As2P5Br3 (Cm, #8) by r2SCAN+rVV10 (remark: doubtful) → mean density of states in a window of roughly ±0.2 eV centred on EF 0.258 states/eV per atom
SnPb5Si2 (P3m1), at 6 GPa by DFT-PBE → mean density of states in a window of roughly ±0.2 eV centred on EF 0.233 states/eV per atom
Fe3Co3Ga2C (P4mm), at 3 GPa by DFT-PBEsol → mean density of states in a window of roughly ±0.2 eV centred on EF 0.733 states/eV per atom, degree of spin polarisation around EF -63.94 %, maximum atom-resolved spin moment 2.386 μB
BiPt (P63/mmc, #194), in the unit cell of PtSn by DFT-PBEsol → mean density of states in a window of roughly ±0.2 eV centred on EF 0.414 states/eV per atom, Fermi velocity averaged over the Fermi surface 9.417 10⁵ m/s
NiIr2HfSi4 (Pm, #6) by WC → mean density of states in a window of roughly ±0.2 eV centred on EF 0.485 states/eV per atom
Sn8AuSb (C222, #21), (001) biaxial strain, ε = -0.75% by DFT-PBEsol → mean density of states in a window of roughly ±0.2 eV centred on EF 0.487 states/eV per atom, strain-induced change in total energy 0.645 meV per atom, average in-plane stress (tensile positive) -0.505 GPa
HfTi4CN4 (Imm2), on the lattice of HfZr4CN4 by optB88-vdW → mean density of states in a window of roughly ±0.2 eV centred on EF 0.454 states/eV per atom
heazlewoodite-type Ni3Se2 by DFT-PBE → mean density of states in a window of roughly ±0.2 eV centred on EF 0.448 states/eV per atom, Drude plasma energy ħω_p averaged over directions 3.100 eV, free-carrier plasma energy in the ab plane 3.078 eV, ħω_p,c 3.144 eV, ρ0λ averaged over transport directions 19.18 10⁻¹⁶ Ω m², basal-plane ρλ 19.20 10⁻¹⁶ Ω m²
PbSi3C2Ge2 (Cmm2, #35) by WC → mean density of states in a window of roughly ±0.2 eV centred on EF 0.273 states/eV per atom
LiMn (Pm-3m, #221), in the unit cell of MnV by DFT (r2SCAN) → mean density of states in a window of roughly ±0.2 eV centred on EF 0.722 states/eV per atom, Fermi velocity averaged over the Fermi surface 3.127 10⁵ m/s, degree of spin polarisation around EF -71.89 %, maximum atom-resolved spin moment 3.687 μB
La3AlC (Pm-3m), -1.5% biaxial strain in the (001) plane by DFT-PBEsol (remark: doubtful: the k-mesh, or the interpolation on it, may be too coarse) → mean density of states in a window of roughly ±0.2 eV centred on EF 0.788 states/eV per atom
Sn4CdS2Te3 (I4mm, #107), under 1 GPa by DFT-PBEsol → mean density of states in a window of roughly ±0.2 eV centred on EF 0.202 states/eV per atom
NiPt3Ge2Si2 (Pm, #6), (001) biaxial strain, ε = -4.5% by DFT (LDA) → mean density of states in a window of roughly ±0.2 eV centred on EF 0.332 states/eV per atom
NbAlN2 (P-3m1), +2.4% biaxial strain in the (0001) plane, other dimensions held by DFT (r2SCAN) → mean density of states in a window of roughly ±0.2 eV centred on EF 0.271 states/eV per atom, Fermi velocity averaged over the Fermi surface 4.457 10⁵ m/s, strain-induced change in total energy 22.82 meV per atom, average in-plane stress (tensile positive) 14.88 GPa
Ni3CoGe2Si2 (Pm, #6), (001) biaxial strain, ε = +4.5% by DFT-PBEsol → mean density of states in a window of roughly ±0.2 eV centred on EF 0.350 states/eV per atom, strain-induced change in total energy 38.97 meV per atom, average in-plane stress (tensile positive) 9.923 GPa
B1-MoN (Fm-3m) by DFT-PBE → mean density of states in a window of roughly ±0.2 eV centred on EF 0.806 states/eV per atom, Fermi velocity averaged over the Fermi surface 6.313 10⁵ m/s
B2 AlFe, (001) biaxial strain, ε = +1% by DFT-PBE → mean density of states in a window of roughly ±0.2 eV centred on EF 1.131 states/eV per atom, Fermi velocity averaged over the Fermi surface 2.970 10⁵ m/s, degree of spin polarisation around EF -77.86 %, maximum atom-resolved spin moment 0.762 μB, strain-induced change in total energy 1.612 meV per atom, average in-plane stress (tensile positive) 2.156 GPa; vs measured: unstrained AlFe (Pm-3m): ordered moment = 0 μB (for Fe)
TiCuPt2 (P4/mmm, #123), under 16 GPa by DFT (r2SCAN) → mean density of states in a window of roughly ±0.2 eV centred on EF 0.869 states/eV per atom, Fermi velocity averaged over the Fermi surface 2.752 10⁵ m/s
SnSiGe2 (P3m1, #156), under uniaxial strain of +3% in the [11-20] direction by DFT-PBE → mean density of states in a window of roughly ±0.2 eV centred on EF 0.057 states/eV per atom
B2 GaNi (Pm-3m, #221), under biaxial strain of -3% in the (110) plane, other dimensions fixed by revTPSS → mean density of states in a window of roughly ±0.2 eV centred on EF 0.391 states/eV per atom, Fermi velocity averaged over the Fermi surface 7.717 10⁵ m/s, strain-induced change in total energy 32.03 meV per atom, average in-plane stress (tensile positive) -15.39 GPa
δ-SnAu by LAK → mean density of states in a window of roughly ±0.2 eV centred on EF 0.334 states/eV per atom, Fermi velocity averaged over the Fermi surface 11.62 10⁵ m/s
FeCuK2H6 (P4/mmm, #123) by DFT (r2SCAN) → mean density of states in a window of roughly ±0.2 eV centred on EF 0.313 states/eV per atom, degree of spin polarisation around EF -68.99 %, maximum atom-resolved spin moment 2.080 μB
CaAu5 (F-43m), -3% biaxial strain in the (111) plane, other dimensions held by DFT-PBEsol → mean density of states in a window of roughly ±0.2 eV centred on EF 0.331 states/eV per atom, strain-induced change in total energy 34.43 meV per atom, average in-plane stress (tensile positive) -10.47 GPa
Ru3FeNi4 (R-3m, #166), under 5 GPa by RPBE → mean density of states in a window of roughly ±0.2 eV centred on EF 1.426 states/eV per atom, degree of spin polarisation around EF -17.42 %, maximum atom-resolved spin moment 2.628 μB
GaCo4Mn2Si (R-3m, #166) by DFT (LDA) → mean density of states in a window of roughly ±0.2 eV centred on EF 0.397 states/eV per atom, degree of spin polarisation around EF 86.02 %, maximum atom-resolved spin moment 3.023 μB
HfWZrC3 (P3m1, #156) by DFT-PBEsol → mean density of states in a window of roughly ±0.2 eV centred on EF 0.253 states/eV per atom
Nb2Ta2AsP3 (Pmm2, #25) by LDA (VWN) (remark: doubtful: the k-mesh, or the interpolation on it, may be too coarse) → mean density of states in a window of roughly ±0.2 eV centred on EF 0.125 states/eV per atom
L12 Pt3Fe (Pm-3m) by DFT-PBEsol (remark: not the ground state) → mean density of states in a window of roughly ±0.2 eV centred on EF 1.115 states/eV per atom, Fermi velocity averaged over the Fermi surface 3.106 10⁵ m/s, degree of spin polarisation around EF -35.88 %, maximum atom-resolved spin moment 3.213 μB; vs measured: ordered moment = 3.3 μB (for Fe, neutron diffraction)
SnCuO2 (P4/nmm, #129) by DFT (LDA) → mean density of states in a window of roughly ±0.2 eV centred on EF 0.390 states/eV per atom
MoVLa2N4 (P-6m2, #187), (0001) biaxial strain, ε = +3% by WC → mean density of states in a window of roughly ±0.2 eV centred on EF 0.423 states/eV per atom
Nb2CoInS2 (Pm), -1.5% biaxial strain in the (001) plane by DFT (LDA) → mean density of states in a window of roughly ±0.2 eV centred on EF 0.548 states/eV per atom
MoNbCN (P3m1, #156) by DFT-PBEsol → mean density of states in a window of roughly ±0.2 eV centred on EF 0.386 states/eV per atom, Fermi velocity averaged over the Fermi surface 3.458 10⁵ m/s